How well do first-principles methods describe VFe (Pm-3m)?

### Net moment
| source | value | notes |
|---|---|---|
| OFR2 | 0.425 μB/atom | calculated |
| PBEsol+SOC | 0.37 μB/atom | calculated |
| vdW-DF-cx | 0.361 μB/atom | calculated |
| DFT-LDA | 0.348 μB/atom | calculated |
| r2SCAN meta-GGA | 0.405 μB/atom | calculated |
| PW91 | 0.378 μB/atom | calculated |
| revPBE | 0.405 μB/atom | calculated |
| WC | 0.353 μB/atom | calculated |
| r2SCAN+rVV10 | 0.415 μB/atom | calculated |
| DFT (PBEsol) | 0.383 μB/atom | calculated |
| DFT (PBE) | 0.39 μB/atom | calculated |
| AM05 | 0.364 μB/atom | calculated |
| TM | 0.397 μB/atom | calculated |
| measured | 0.41 μB/atom | roughly |
| measured | 0.49 μB | saturation moment per atom, CuZn type, 0 K, ordered state |

### Lattice constant a
| source | value | notes |
|---|---|---|
| DFT-LDA | 2.81 Å | calculated |
| DFT (PBE) | 2.879 Å | calculated |
| DFT (PBEsol) | 2.838 Å | calculated |
| measured | 2.91 Å | 295 K, experimental value quoted from the Pearson database |

### Shear modulus
| source | value | notes |
|---|---|---|
| DFT-LDA | 49.79 GPa | calculated |
| r2SCAN meta-GGA | 94 GPa | calculated |
| CHGNet 0.3.0 (machine-learned potential) | 29.51 GPa | calculated |
| vdW-DF-cx | 67.19 GPa | calculated |
| PET-OMat-S (machine-learned potential) | 54.61 GPa | calculated |
| DFT (PBE) | 62 GPa | calculated |
| DFT (PBEsol) | 61.83 GPa | calculated |
| measured | 65.6 GPa | ultrasonic pulse-echo |

### Bulk modulus
| source | value | notes |
|---|---|---|
| CHGNet 0.3.0 (machine-learned potential) | 219.5 GPa | calculated |
| DFT-LDA | 264.2 GPa | calculated |
| PET-OMat-S (machine-learned potential) | 207 GPa | calculated |
| DFT (PBE) | 197 GPa | calculated |
| DFT (PBEsol) | 235.4 GPa | calculated |
| vdW-DF-cx | 246.9 GPa | calculated |
| r2SCAN meta-GGA | 111 GPa | calculated |
| measured | 176 GPa | ultrasonic pulse-echo |

### Volume
| source | value | notes |
|---|---|---|
| r2SCAN+rVV10 | 12.44 Å³/atom | calculated |
| vdW-DF-cx | 11.54 Å³/atom | calculated |
| r2SCAN meta-GGA | 12.64 Å³/atom | calculated |
| DFT (PBEsol) | 11.43 Å³/atom | calculated |
| DFT (PBE) | 11.95 Å³/atom | calculated |
| PET-OMat-S (machine-learned potential) | 11.91 Å³/atom | calculated |
| MACE-MPA-0 (machine-learned potential) | 11.86 Å³/atom | calculated |
| AM05 | 11.36 Å³/atom | calculated |
| CHGNet 0.3.0 (machine-learned potential) | 12.02 Å³/atom | calculated |
| OFR2 | 11.62 Å³/atom | calculated |
| DFT-LDA | 11.08 Å³/atom | calculated |
| revPBE | 12.33 Å³/atom | calculated |
| measured | 12.32 Å³/atom | diffraction |